1. chalcopyrite copper indium telluride, (110) surface plane, 4.4 Å film: PBEsol ionization energy 4.84 eV
2. BaCa2S3 [P-3m1], (11-20) surface, 6.2 Å film: HSE06@PBE ionization energy 4.52 eV
3. YAlN$_{2}$ [R3m], (11-20) surface plane, 5.1 Å film: LDA ionization energy 3.82 eV
4. TiGeO4 [Cmmm], (010) surface, 9.6 Å film: LDA ionization energy 7.63 eV
5. zinc-blende CuCl [F-43m], (110) surface, 7.5 Å film: PBEsol ionization energy 5.29 eV
6. copper aluminum ditelluride [I-42d], (110) surface plane, 8.6 Å film: PBEsol ionization energy 5.02 eV
7. niningerite (magnesium sulfide), (001) surface plane, 15.7 Å film: r2SCAN+rVV10 ionization energy 5.79 eV
8. rhombohedral molybdenum disulfide, nanosheet, 5 layers: rev-vdW-DF2 (remark: doubtful) ionization energy 5.51 eV; vs observed: MoS2 (2H monolayer, P63/mmc): ionisation energy = 6.02 eV (monolayer, UPS)
9. ordered Mg$_{0.5}$Zn$_{0.5}$O [R-3m], (11-20) surface plane, 4.5 Å film: PBE ionization energy 3.94 eV
10. SnSb$_{2}$Te$_{4}$ [R-3m], nanosheet, 2 layers: rev-vdW-DF2 ionization energy 4.87 eV
11. indium phosphide, (110) surface plane, 12.5 Å film: PBEsol ionization energy 5.19 eV; vs observed: ionisation energy = 5.85 eV ((110) face, photoemission)
12. ordered InSe$_{0.5}$S$_{0.5}$ [R3m], nanosheet, 3 layers: PBE+D3(BJ) (remark: doubtful) ionization energy 5.93 eV